formula & symmetry & case & theory & remark & computed E_g (direct) [eV] & experiment \\
\hline
In3Ga2AlSb6 & C2 & - & HSEsol & - & 0.594 & - \\
CaSc2Si2 & P4mm & - & GW (G₀W₀@PBE) & - & 1.014 & - \\
Cs2SnBr3I3 & Fmm2 & +4.5% shear strain between [001] and [010] & GGA-PBEsol & - & 0.267 & unstrained Cs2SnBr3I3 (cubic, Fm-3m): band gap 1.43 eV \\
KGeI2Br & P4/mmm & on the lattice of KCdI2Br & GGA-PBEsol & - & 0.183 & - \\
NaCl-type caesium chloride & - & - & PBE+SOC & - & 4.889 & CsCl (Pm-3m): band gap 8.3 eV \\
Cs2Se3 & Cmc2_1 & on the lattice of Cs2Te3 & HSE06@PBE & - & 1.745 & - \\
β-lithium orthophosphate & Pmn2_1 & - & r²SCAN & - & 6.734 & Li3PO4 (γ, Pnma): band gap 8.0 eV (single crystal) \\
InGa5Al2S8 & P3m1 & - & PBE0@PBE & - & 2.981 & - \\
Hg2Zn3S4Se & Imm2 & +1.5% shear strain between [100] and [010] & GGA-PBEsol & - & 0.447 & - \\
orthorhombic caustic soda & - & started as Cmcm & GW (G₀W₀@PBE) & - & 5.620 & - \\
β-zinc pyrovanadate & - & +3% biaxial strain in the (010) plane, other dimensions held & AM05+U & - & 2.659 & - \\
Hf3S4Se2 & P-3m1 & P-3m1 order with 17% unlike pairs & LDA (VWN) & doubtful: the gap is so narrow that the bands may be crossed or inverted & 0.881 & - \\